Simulation summary

When tetragonal Co2K4Cs2O5 [P42/mnm, No. 136] is calculated with r²SCAN+rVV10, the B_0 is 43 GPa. When Cu2FeI4 [I-42m] is calculated with r²SCAN+U, the B_0 is 21 GPa. We ran r2SCAN on Ba4Ta4O11 [P4/mmm] and found that its B_0 is 172 GPa. We ran r2SCAN on sigma-phase W (spin polarization neglected) and found that its B_0 is 311 GPa. Experiment gives W (bcc, Im-3m) a bulk modulus of 308 GPa (earlier compression experiment).